{"formula": "α-PbO2-type GeO₂", "sg": "Pbcn", "case": "lithium on the germanium site, 1 of 8 replaced", "xc": "DD-r²SCANH", "calculated width of the largest electronic gap close to EF [eV]": 2.127, "calculated ε(lowest unoccupied) − ε(highest occupied) [eV]": 0.824, "total magnetization of the cell [Bohr magnetons]": 3, "largest atomic spin magnetic moment [Bohr magnetons]": 0.756, "expt.": "undoped GeO2 (rutile, P42/mnm): band gap 4.6 eV"}
{"formula": "LaZnPO", "sg": "P4/nmm", "case": "(100) surface, 12.0 Å film", "xc": "r²SCAN+rVV10", "EA [eV]": 2.62}
{"formula": "HfCo₂Si₂", "sg": "I4/mmm", "xc": "optB86b-vdW", "density of electronic states g(E) within roughly 0.4 eV on either side of the Fermi level [states/eV per atom]": 0.558}
{"formula": "Sr2CaI6", "sg": "C2/m", "case": "sheet, 1 layer", "xc": "r²SCAN+D3(BJ)", "cleavage energy [J m-2]": 0.15}
{"formula": "TaGeSb", "sg": "P4/nmm", "case": "(100) slab, 9.3 Å thick film", "xc": "DFT-r2SCAN", "density of electronic states g(E) within roughly 0.2 eV on either side of the Fermi level [states/eV per atom]": 0.561}
{"formula": "MgCaSb", "sg": "I4/mmm", "case": "(100) slab, 4.4 Å thick film", "xc": "HISS", "calculated Eg (direct) [eV]": 0.638}
{"formula": "NiPt₅Fe₄", "sg": "P4/mmm", "case": "(101) slab, 10.6 Å thick film", "xc": "DFT-HSE06", "density of electronic states g(E) within roughly 0.2 eV on either side of the Fermi level [states/eV per atom]": 0.337, "near-EF spin polarization [%]": -27.08}
{"formula": "Ga₄SrBaO₈", "sg": "Imm2", "case": "lead on the gallium site, 1 of 8 replaced", "xc": "optB88-vdW", "total magnetization of the cell [Bohr magnetons]": 1, "largest atomic spin magnetic moment [Bohr magnetons]": 0.229}
{"formula": "chalcopyrite SnZnAs₂", "xc": "DFT-HSE06", "remark": "doubtful: the k-mesh, or the interpolation on it, may be too coarse", "calculated width of the largest electronic gap close to EF [eV]": 0.764, "calculated ε(lowest unoccupied) − ε(highest occupied) [eV]": 0.764, "expt.": "band gap 0.7 eV (polycrystal, thermal gap from Arrhenius slope of high-temperature conductivity)"}
{"formula": "CuY₂As₂", "sg": "P6₃/mmc", "case": "(112̄0) slab, 8.1 Å thick film", "xc": "DFT-r2SCAN", "surface energy [J m-2]": 1.40}
{"formula": "KLi2AgI4", "sg": "Aem2", "xc": "DFT-HSE06", "remark": "doubtful", "hole effective mass (harmonic mean over directions) [m0]": 2.439}
{"formula": "Zn₃Cu₄", "sg": "I4/mmm", "case": "neutral copper-on-zinc antisite (next to 10 Cu and 4 Zn), simulation box of 35 atoms", "xc": "WC", "density of electronic states g(E) within roughly 0.4 eV on either side of the Fermi level [states/eV per atom]": 0.279}
{"formula": "Au₁₀Pd₂Ca", "sg": "P1̄", "xc": "DFT-HSE06", "density of electronic states g(E) within roughly 0.4 eV on either side of the Fermi level [states/eV per atom]": 0.266}
{"formula": "ZnO", "sg": "F-43m", "case": "Pd substituting for Zn, 1 in 16", "xc": "DFT-r2SCAN", "substitutional energy [eV]": 4.52}
{"formula": "Hf4ZnInN2", "sg": "P-6m2", "case": "neutral Hf-on-In antisite, 32-atom cell", "xc": "DFT-r2SCAN", "average outward displacement of the defect's nearest neighbors [Å]": 0.011, "greatest distance moved by any host atom [Å]": 0.051}
{"formula": "SrO₂", "sg": "Immm", "xc": "DFT-HSE06", "V/N [Å³/atom]": 15.2, "expt.": "SrO2 (I4/mmm): volume 13.76 Å³/atom (diffraction)"}
{"formula": "Sc₇Cl₁₂", "sg": "R3̄", "xc": "DFT-PBEsol", "density of electronic states g(E) within roughly 0.4 eV on either side of the Fermi level [states/eV per atom]": 0.710}
{"formula": "Ta2Ir6B", "sg": "Fm-3m", "case": "Nb substituting for Ta, 1 in 8", "xc": "DFT-PBEsol", "density of electronic states g(E) within roughly 0.4 eV on either side of the Fermi level [states/eV per atom]": 0.548}
{"formula": "NiCo₄Fe", "sg": "P3m1", "case": "(112̄0) slab, 6.1 Å thick film", "xc": "DFT-HSE06", "remark": "doubtful: it includes the strain energy of another functional's geometry", "surface energy [J m-2]": 1.35}
{"formula": "Sr3As2", "sg": "Immm", "case": "(010) surface, 11.9 Å film", "xc": "DFT-PBEsol", "calculated bandgap [eV]": 0.23}
{"formula": "WYC₂", "sg": "Pnma", "xc": "WC", "density of electronic states g(E) within roughly 0.4 eV on either side of the Fermi level [states/eV per atom]": 0.328}
{"formula": "In₅NP₄", "sg": "Cm", "case": "neutral phosphorus monovacancy (site 3 of 4), simulation box of 30 atoms", "xc": "DFT-HSE06", "calculated ε(lowest unoccupied) − ε(highest occupied) [eV]": 0.000}
{"formula": "NiCs₂Cl₅", "sg": "I4mm", "xc": "DFT-HSE06", "average electron effective mass [m0]": 2.55}
{"formula": "CsCl-type CoSi", "sg": "Pm3̄m", "case": "niobium on the cobalt site, 6.25% Nb substitution", "xc": "DFT-r2SCAN", "density of electronic states g(E) within roughly 0.4 eV on either side of the Fermi level [states/eV per atom]": 0.282, "near-EF spin polarization [%]": -5.67}